First-principles data

C substituting for N (next to 3 Ge) in Ge3Si3N8 (space group P-6) (1 in 16) was studied in vdW-DF-cx, where its max. atomic spin moment ms equals 0.693 μB.
Na2CoSnO4 (space group C2/m) was studied in PBE, where its max. atomic spin moment ms equals 2.491 μB.
Within LDA, Cd1 Hg1 S8 Tm4 (space group F-43m, cubic) is found to have a max. atomic spin moment ms of 1.588 μB.
F5 V1 Zn1 (space group C2/c, monoclinic) was studied in LDA+U, where its max. atomic spin moment ms equals 1.858 μB.
Within LDA, chromium thiophosphate (space group C2/m, monoclinic) is found to have a max. atomic spin moment ms of 2.894 μB. Experimentally, it has an ordered moment of 2.8 μB (for Cr, give or take 0.1, at 3 K, by neutron diffraction, on a powder).
Within PBEsol, the Nb_Zr defect (site 1 of 2) in ordered Hf0.25Zr0.75O2 (space group I-42m, tetragonal) (1 in every 12 substituted) (remark: doubtful: differences from other cells or methods may come from unequal k-meshes, smearings or other settings) is found to have a max. atomic spin moment ms of 0.431 μB.
Within PBEsol, a sheet of Na2ReBr6 is found to have a max. atomic spin moment ms of 2.166 μB.
the wolframite-type nickel(II) tungstate(001) surface (film thickness 4.9 Å) was studied in LDA (remark: doubtful), where its max. atomic spin moment ms equals 1.479 μB.
A two-dimensional crystal of iron phosphorus trisulfide (space group C2/m, monoclinic) (2-layer stack) was studied in LDA, where its max. atomic spin moment ms equals 3.082 μB.
AgCrSe2 (space group R3m) was studied in PBEsol, where its max. atomic spin moment ms equals 3.205 μB. Measurements on it find an ordered moment of 2.7 μB (for Cr, neutron diffraction).
Within PBEsol, Ag2 Fe1 Ni3 O8 (space group R-3m, rhombohedral) is found to have a max. atomic spin moment ms of 1.233 μB.
Within r2SCAN, Br3 Cu1 Rb1 (space group Pbcn, orthorhombic) (remark: not the ground state) is found to have a max. atomic spin moment ms of 0.500 μB.
Within r2SCAN, a two-dimensional crystal of vanadium(III) oxide chloride (space group Pmmn, orthorhombic) (2-layer stack) is found to have a max. atomic spin moment ms of 1.861 μB.
H4 Ni1 O10 Pd1 S2 (space group P-1, triclinic) was studied in HSE06, where its max. atomic spin moment ms equals 1.780 μB.
Within vdW-DF, monoclinic chromium trichloride is found to have a max. atomic spin moment ms of 3.017 μB. When CrCl3 (R-3) is measured, the ordered moment is 2.86 μB (single crystal, for Cr, 5.5 K, single-crystal neutron diffraction).
Within PBE+D3(BJ), a two-dimensional crystal of Cu1 O2 Sn1 is found to have a max. atomic spin moment ms of 0.634 μB.